- PbC in R-3m, #166: PET-OMAD-S (machine-learned potential) V/N 20.7 Å^3/atom
- Cu in Fm-3m, #225: DFT-PBEsol V/N 11.5 Å^3/atom [experiment: volume = 11.81 Å³/atom (diffraction)]
- BiSc2AlO6 in R3, #146: DFT-r2SCAN V/N 12.0 Å^3/atom
- WMo3N4 in P6_3mc, #186, at a pressure of 7.5 GPa: PET-OMAD-S (machine-learned potential) V/N 9.7 Å^3/atom
- In4GaP3As2 in R3m: PET-OMat-S (machine-learned potential) V/N 26.6 Å^3/atom
- TiMoSe4 in Imma: PET-MAD-S 1.6 (machine-learned potential) V/N 21.2 Å^3/atom
- Cs2RbAsBr6 in Fm-3m, #225, ε_biax = +0.5% in the (001) plane: DFT-r2SCAN V/N 40.6 Å^3/atom
- Bi2FeNiO6 in R3, +2.25% uniaxial strain along [0001]: SevenNet-l3i5 (machine-learned potential) V/N 13.0 Å^3/atom
- bcc Co: DFT-PBEsol V/N 10.6 Å^3/atom [experiment: Co (Fm-3m): volume = 11.13 Å³/atom (diffraction)]
- Ca2HfMnBi4 in P-4m2, #115: RPBE V/N 29.7 Å^3/atom
- InGa3As4 in P3m1, #156: PET-MAD-S 1.6 (machine-learned potential) V/N 24.2 Å^3/atom
- Cr2Sn2O7 in I4_1/amd, #141: PBE+U V/N 11.8 Å^3/atom
- CoPt2Ni in Cmmm, #65, ε_biax = -1% in the (010) plane: PET-OMat-S (machine-learned potential) V/N 13.2 Å^3/atom
- rock-salt AgCl, uniaxial strain ∥ [001]: +1.6%: GFN1-xTB (tight binding) V/N 21.9 Å^3/atom [experiment: unstrained AgCl (Fm-3m): volume = 21.33 Å³/atom (diffraction)]
- CsScI4 in Cmmm, #65: PET-MAD-S 1.6 (machine-learned potential) V/N 50.0 Å^3/atom
- GaAlP2 in P-4m2, #115: DFT-PBE V/N 20.9 Å^3/atom
- 2H-SiGe: GFN1-xTB (tight binding) V/N 23.2 Å^3/atom
- HfZr3Au6In6 in I-42m, -1.6% biaxial strain in the (001) plane: DFT-r2SCAN V/N 19.7 Å^3/atom
- Sc4InN5 in R-3m, #166, ε_biax = -2% in the (0001) plane: DFT-PBE V/N 11.5 Å^3/atom
- In2GaAlN4 in P3m1: PET-OMat-S (machine-learned potential) V/N 13.6 Å^3/atom
- Mg2Zn2Se3Te in Cm, #8: PET-MAD-S 1.6 (machine-learned potential) V/N 26.0 Å^3/atom
- NbPtSe4 in P2/m, #10, at a pressure of 1 GPa: PBE+D3(BJ) V/N 20.9 Å^3/atom
- PbHgS2 in P3m1, #156: DFT-PBEsol V/N 29.6 Å^3/atom
- SrCaTiZrO6 in F-43m, #216: DFT-r2SCAN V/N 12.9 Å^3/atom